Within GLLB-SC, the (010) surface of CdGePAs (Cc, No. 9) (16.5 Å thin film) is found to have a theoretical smallest direct gap of 1.572 eV.
Within DFT (r2SCAN), MgHg2Se3 (Imm2, No. 44) is found to have a theoretical smallest direct gap of 0.494 eV.
Within rVV10, a 2D slab of Sn2ZrF8 (C2/m, No. 12) (2 ML) is found to have a theoretical smallest direct gap of 4.287 eV.
The (110) surface of Ba2CaTeO6 (Fm-3m, No. 225) (11.8 Å thin film) was studied in HISS+SOC, where its theoretical smallest direct gap equals 4.515 eV.
The (100) surface of indium sulfide (P21/m, No. 11) (12.4 Å thin film) was studied in HISS, where its theoretical smallest direct gap equals 2.524 eV. As measured, bulk In2S3 (β, I41/amd) has a smallest direct gap of 2.0 eV (300 K, optical).
ordered In0.5Ga0.5P (P3m1, No. 156) was studied in r2SCAN+D4, where its theoretical smallest direct gap equals 1.027 eV. Experimentally, In0.5Ga0.5P (alloy, F-43m) has a band gap of 1.9 eV (295 K).
Within hybrid DFT (HSE06), the (010) surface of ordered GaP0.6As0.4 (Cm, No. 8) (7.8 Å thin film) is found to have a theoretical smallest direct gap of 2.098 eV. In experiments on GaP0.6As0.4 (alloy, F-43m), the smallest direct gap is 2.16 eV (polycrystal, 1e+17 carriers per cm³, 300 K, electroreflectance).
Within HISS, the (001) surface of Zr2TiO6 (P42/mnm, No. 136) (14.1 Å thin film) is found to have a theoretical smallest direct gap of 4.616 eV.
Within hybrid DFT (HSE06), the (101) surface of BaCaPb (P4/nmm, No. 129) (17.8 Å thin film) (remark: doubtful: the gap is so narrow that the bands may be crossed or inverted) is found to have a theoretical smallest direct gap of 0.252 eV.
The (001) surface of IrPTe (Pbca, No. 61) (12.2 Å thin film) was studied in hybrid DFT (HSE06), where its theoretical smallest direct gap equals 1.263 eV.
The (110) surface of ZrTiO4 (I41md) (7.1 Å film) was studied in r2SCAN+rVV10, where its theoretical smallest direct gap equals 3.061 eV. Experiment gives bulk ZrTiO4 (alloy, Pbcn) a band gap of 3.65 eV (diffuse reflectance at room temperature).
The (010) surface of MgCd2SSe2 (Imm2) (12.6 Å film) was studied in GW (G₀W₀@PBEsol), where its theoretical smallest direct gap equals 2.926 eV.
The (11-20) surface of hexagonal perovskite barium nickelate (8.4 Å thin film) was studied in hybrid DFT (HSE06), where its theoretical smallest direct gap equals 2.770 eV.
The (100) surface of BaI4 (P-1, No. 2) (23.0 Å thin film) was studied in MS1, where its theoretical smallest direct gap equals 1.849 eV.
CaTlSbCl6 (P312, No. 149) was studied in hybrid DFT (HSE06), where its theoretical smallest direct gap equals 4.155 eV.
A 2D slab of ordered Hf0.6Zr0.4S0.8Se1.2 (Cm, No. 8) (2 ML) was studied in HSE06+D3, where its theoretical smallest direct gap equals 1.401 eV.
Within DFT-PBEsol, the (001) surface of lithium superoxide (Pbca, No. 61) (11.0 Å thin film) is found to have a theoretical smallest direct gap of 0.379 eV.
Within hybrid DFT (HSE06), the (11-20) surface of NaGeBiTe3 (P3m1) (6.5 Å film) is found to have a theoretical smallest direct gap of 1.209 eV.
Within DFT-PBEsol, IrSbP (P21/c, No. 14) is found to have a theoretical smallest direct gap of 0.993 eV.
Within hybrid DFT (HSE06), the (100) surface of Cs2CuAuCl2Br4 (I4/mmm, No. 139) (14.9 Å thin film) is found to have a theoretical smallest direct gap of 1.586 eV.
Within hybrid DFT (HSE06), the (100) surface of BaCuPS4 (I-4, No. 82) (10.1 Å thin film) is found to have a theoretical smallest direct gap of 3.359 eV.
Within HSE03, the (010) surface of CsVCl6 (C2/m) (17.2 Å film) is found to have a theoretical smallest direct gap of 1.712 eV.
The (010) surface of LaYSc2O6 (Pmn21, No. 31) (11.5 Å thin film) was studied in HISS+SOC, where its theoretical smallest direct gap equals 5.423 eV.
Within hybrid DFT (HSE06), the (0001) surface of calcium oxide (P63/mmc, No. 194) (9.5 Å thin film) is found to have a theoretical smallest direct gap of 4.282 eV. In the lab, bulk CaO (NaCl structure, Fm-3m) shows a smallest direct gap of 6.88 eV (2 K, at X).
The (100) surface of Sn3Ge2Si (I-4m2, No. 119) (slab thickness 4.3 Å, H-passivated) was studied in hybrid DFT (HSE06), where its theoretical smallest direct gap equals 2.281 eV.
Within hybrid DFT (HSE06), the (100) surface of NaBeP (P4/nmm, No. 129) (11.2 Å thin film) is found to have a theoretical smallest direct gap of 1.978 eV.
ScGaO3 (P63/mmc, No. 194) was studied in r2SCAN+rVV10, where its theoretical smallest direct gap equals 2.749 eV.
Within SOGGA, the (110) surface of Tl2Cu2SnSe4 (Fmm2, No. 42) (4.0 Å thin film) is found to have a theoretical smallest direct gap of 1.111 eV.
Tl3SeF (P21/m, No. 11) was studied in HSEsol, where its theoretical smallest direct gap equals 1.406 eV.
Within hybrid DFT (HSE06), the (11-20) surface of ordered Mg0.25Cd0.75S0.5Se0.5 (R3m, No. 160) (8.4 Å thin film) is found to have a theoretical smallest direct gap of 2.662 eV.
Within hybrid DFT (HSE06), the (10-10) surface of Fr2ThI6 (P-3m1, No. 164) (21.8 Å thin film) is found to have a theoretical smallest direct gap of 4.166 eV.
The (010) surface of Ag2Au2AsF (Fdd2, No. 43) (7.1 Å thin film) was studied in hybrid DFT (HSE06), where its theoretical smallest direct gap equals 0.917 eV.